Task: estimate the DFT-HSE06 result for the point defect Nb_Ti in Zr3Ti2Sb3 (P63/mcm, #193) (on 1 of 8 sublattice sites).
Answer: density of states within about 0.4 eV of the Fermi level 0.663 states/eV per atom

Task: estimate the DFT-r2SCAN result for HgSn3SbP (P21/m).
Answer: density of states within about 0.4 eV of the Fermi level 0.355 states/eV per atom

Q: What does DFT-PBEsol give for Ba2Zn3In2 (C2/m)?
A: The density of states within about 0.4 eV of the Fermi level is 0.732 states/eV per atom.

In experiments on Fe2AlB2 (Cmmm), the ordered moment is 1.19 μB (powder, for Fe, 2 K, saturation magnetization per Fe atom).
Task: estimate the DFT-r2SCAN result for Fe2AlB2 (P4/mbm, #127).
Answer: density of states within about 0.4 eV of the Fermi level 0.152 states/eV per atom, spin polarisation near the Fermi level 40.97 % and largest spin moment on one atom 1.605 μB

Q: What does DFT-PBEsol give for the point defect Ga_Si (next to 4 Hf and 4 Si) in HfSi2 (C2/c, #15) (on 1 of 20 sublattice sites)?
A: The density of states within about 0.4 eV of the Fermi level is 0.223 states/eV per atom.

Task: estimate the DFT (LDA) result for Cu substituting for Ag in Y5Rh2Ag (Fmmm) (1 in 4).
Answer: density of states within about 0.4 eV of the Fermi level 0.934 states/eV per atom

Task: estimate the DFT-PBEsol result for neutral antisite vanadium on the aluminum sublattice in Zr2V3Al (R-3m, #166) (24-atom supercell).
Answer: density of states within about 0.4 eV of the Fermi level 1.407 states/eV per atom

Q: What does DFT (LDA) give for the neutral point defect v_Zr (3-fold site) in 312 MAX phase Zr3C2Sn (36-atom supercell)?
A: The density of states within about 0.4 eV of the Fermi level is 0.287 states/eV per atom.

Task: estimate the DFT-PBEsol result for the neutral point defect v_W (site 3 of 4) in Ti2W4CN5 (P3m1, #156) (48-atom supercell).
Answer: density of states within about 0.4 eV of the Fermi level 0.435 states/eV per atom

Task: estimate the DFT-r2SCAN result for Ti4VGe3 (I4/mcm, #140).
Answer: density of states within about 0.4 eV of the Fermi level 0.779 states/eV per atom

Task: estimate the DFT-r2SCAN result for F substituting for N (next to 3 Mo and 2 Zr) in ZrMoN2 (P-6m2) (1 in 16).
Answer: density of states within about 0.4 eV of the Fermi level 0.404 states/eV per atom

Task: estimate the rVV10 result for the point defect Br_Se (site 2 of 5) in Hf5S3Se5Te2 (P3m1, #156) (on 1 of 15 sublattice sites).
Answer: density of states within about 0.4 eV of the Fermi level 0.257 states/eV per atom

Task: estimate the TPSS result for the neutral point defect v_Rh (11-fold site) in ScRh6As4 (P-6m2, #187) (33-atom supercell).
Answer: density of states within about 0.4 eV of the Fermi level 0.523 states/eV per atom

Task: estimate the SOGGA result for Cd substituting for Mn in V3CrMn (C2/c) (1 in 6).
Answer: density of states within about 0.4 eV of the Fermi level 0.788 states/eV per atom

Q: What does BEEF-vdW give for the point defect I_Se (site 2 of 7) in V2Pt2SSe7 (Pm, #6) (on 1 of 14 sublattice sites)?
A: The density of states within about 0.4 eV of the Fermi level is 0.371 states/eV per atom, the spin polarisation near the Fermi level is 54.27 %, the net spin moment of the cell is 4.941 μB and the largest spin moment on one atom is 1.407 μB.

Q: What does DFT-PBEsol give for ZrMn6GaSn5 (P-6m2, #187)?
A: The density of states within about 0.4 eV of the Fermi level is 0.600 states/eV per atom, the spin polarisation near the Fermi level is 6.96 % and the largest spin moment on one atom is 2.211 μB.

Task: estimate the DFT-HSE06 result for Sc5SeS5 (P-1).
Answer: density of states within about 0.4 eV of the Fermi level 0.303 states/eV per atom

Task: estimate the DFT-r2SCAN result for Fe substituting for Si in Sc5Si3 (P63/mcm) (1 in 12).
Answer: density of states within about 0.4 eV of the Fermi level 0.645 states/eV per atom

Task: estimate the DFT-PBEsol result for the point defect C_P (3-fold site) in WNiP (P31m, #157) (on 1 of 9 sublattice sites).
Answer: density of states within about 0.4 eV of the Fermi level 0.555 states/eV per atom

Q: What does DFT (LDA) give for Y6C2N (C2/m, #12)?
A: The density of states within about 0.4 eV of the Fermi level is 0.822 states/eV per atom.

Q: What does r2SCAN-L give for Ni5Si3 (P63/mcm, #193)?
A: The density of states within about 0.4 eV of the Fermi level is 0.371 states/eV per atom.

Task: estimate the DFT-HSE06 result for Ca substituting for Sr in SrIrGe2 (C2/c) (1 in 8).
Answer: density of states within about 0.4 eV of the Fermi level 0.372 states/eV per atom

Q: What does optPBE-vdW give for Sr9YAg4Zn2 (Cm) (far pair)?
A: The density of states within about 0.4 eV of the Fermi level is 0.894 states/eV per atom.

Task: estimate the DFT-r2SCAN result for the neutral point defect N_i in Ba2ScP2 (C2/c, #15) (30-atom supercell).
Answer: density of states within about 0.4 eV of the Fermi level 0.557 states/eV per atom

Q: What does DFT-r2SCAN give for the neutral point defect Ag_Sn (site 1 of 2) in AgSn4Sb5 (I4/mmm, #139) (50-atom supercell)?
A: The density of states within about 0.4 eV of the Fermi level is 0.461 states/eV per atom.

Q: What does DFT-r2SCAN give for the neutral point defect v_Y in Y2Ge2Bi (P4/mbm, #127) (30-atom supercell)?
A: The density of states within about 0.4 eV of the Fermi level is 0.431 states/eV per atom.

Q: What does DFT-r2SCAN give for TaWAs2 (Pmn21, #31)?
A: The density of states within about 0.4 eV of the Fermi level is 0.382 states/eV per atom and the energy of mixing from WAs and TaAs in the Pnma structure is -18.93 meV/atom.

Q: What does optPBE-vdW give for PtTa2Te5Se (Cm, #8)?
A: The density of states within about 0.4 eV of the Fermi level is 0.250 states/eV per atom.

Q: What does MS1 give for the neutral point defect v_Sb in La4SnSbSe2 (P2/m, #10) (32-atom supercell)?
A: The density of states within about 0.4 eV of the Fermi level is 0.433 states/eV per atom.

Q: What does DFT (LDA) give for the point defect Cd_Pb in PbO2 (Pnma, #62) (with 25% cadmium)?
A: The density of states within about 0.4 eV of the Fermi level is 0.820 states/eV per atom.

Q: What does DFT-r2SCAN give for a neutral Ni vacancy in ZrTi2NiSi4 (Pm) (32-atom cell)?
A: The density of states within about 0.4 eV of the Fermi level is 0.511 states/eV per atom.

Q: What does SOGGA give for Ca5Ir3O12 (P-62m)?
A: The density of states within about 0.4 eV of the Fermi level is 0.535 states/eV per atom.